We ran rev-vdW-DF2 on Br2 Cr2 O1 Te1 [Pmm2] and found that its ΔHf is -0.70 eV/atom.

We ran DFT (LDA) on Cu2 Sc1 Ti1 [P4/mmm] and found that its density of electronic states g(E) within roughly 0.2 eV on either side of the Fermi level is 1.194 states/eV per atom, its ⟨vF⟩ is 2.257 10⁵ m/s, its spin polarisation of the electronic states near the Fermi level is 15.56 % and its largest atomic spin magnetic moment is 0.364 μB.

We ran DFT-PBE on Ge6 Pb1 Si5 [P3m1] (+1% uniaxial strain along [0001]) and found that its lattice parameter a is 4.022 Å, its cell length c is 20.33 Å, its theoretical density is 4.567 g/cm³, its mean nearest-neighbour (NN) spacing is 2.460 Å, its minimum first-shell coordination distance d_min of Ge is 2.414 Å and its maximum first-shell Ge–neighbour separation r_max is 2.816 Å.

We ran DFT-PBEsol on O2 Si1 [Ima2] (at 8 GPa) and found that its atomic volume is 12.4 Å3/atom. Experiment gives O2 Si1 (P3221) at ambient pressure a volume of 12.56 Å³/atom (diffraction).

When Al3 As4 Ga2 P1 [R3m] is calculated with GFN1-xTB (tight binding), the K0 is 63 GPa.

We ran DFT-PBEsol on Ga2 Mn1 Pt4 Re1 [R-3m] and found that its atomic volume is 14.7 Å3/atom.

When Nb3 O8 V1 [P2/m] is calculated with SevenNet-0 (machine-learned potential), the lowest Γ-point phonon frequency excluding acoustic modes (imaginary reported as negative) is 56.43 cm-1.

When Al1 B2 N4 Y1 [Pm] is calculated with DFT-PBE (remark: doubtful), the average high-frequency dielectric constant is 6.065 and the orientationally averaged refractive index in the long-wavelength limit is 2.463.

When GeZrSi2O8 [I-4m2] (on the lattice of NbZrSi2O8) is calculated with DFT-r2SCAN, the computed band gap is 1.81 eV.

When Al2 As2 Ga3 Sb3 [R3m] is calculated with MACE-MPA-0 (machine-learned potential), the Hill shear modulus is 26.33 GPa, the modulus of elasticity (Hill average) is 67.93 GPa, the elastic stiffness constant C11 is 94.21 GPa, the elastic stiffness constant C12 is 35.34 GPa, the elastic stiffness constant C13 is 29.71 GPa and the elastic stiffness constant C33 is 107.1 GPa.

We ran DFT-r2SCAN on NbP [P-6m2] and found that its atomic volume is 16.0 Å3/atom.

When Tl4C3 [R-3m] is calculated with PET-OMat-S (machine-learned potential), the atomic volume is 19.9 Å3/atom.